compound  symmetry  system  method  remark  mean atomic volume [Å³ per atom]  experiment
Ca₂V₂O₇ (calcium pyrovanadate)  P1̄, triclinic  +1% (001) biaxial strain  SevenNet-l3i5 (machine-learned potential)  -  14.0  -
KLaBaF₆  P3, trigonal  -  r2SCAN  doubtful  16.3  -
WPd₃  I4/mmm, tetragonal  under uniaxial strain of -1% in the [110] direction  EAM (force field)  -  15.7  -
Zr₂InSn  P4/mmm, tetragonal  -  r2SCAN  -  22.1  -
Ni6InSn  P-6m2  -  GAM  -  13.1  -
Pb2BiInS5  Cmc21  -  PBEsol  -  24.0  -
Al₅N₄As  I4̄m2, tetragonal  -  PBEsol  -  12.3  -
chalcostibite CuSbS2  Pnma  -2.4% uniaxial strain along [010]  MACE-MPA-0 (machine-learned potential)  -  21.2  unstrained CuSbS2 (Pnma): volume 20.69 Å³/atom (diffraction)
In₃AlBi₄  R3m, rhombohedral  -  HSE06  -  36.8  -
Zr₂GaBi₃  P4̄m2, tetragonal  -  PBEsol  -  23.8  -
Pb4GeSn3  Amm2  -  r2SCAN  -  36.9  -
GeSi₃O₈  Pmmm, orthorhombic  -  r2SCAN  -  8.2  -
TaRhCu4  F-43m  -  PET-OMat-S (machine-learned potential)  -  12.9  -
Co₂NiCu₃Sn₆  R3̄, rhombohedral  -  PET-OMAD-S (machine-learned potential)  -  17.3  -
Al₆P₃AsSb₂  P3m1, trigonal  under uniaxial strain of +1% in the [0001] direction  mBEEF  -  23.7  -
Fe₈Co₂InSn  I4/mmm, tetragonal  -  HSE06  doubtful: it relaxed to a cell whose proportions differ from the given one's by over 8%  14.0  -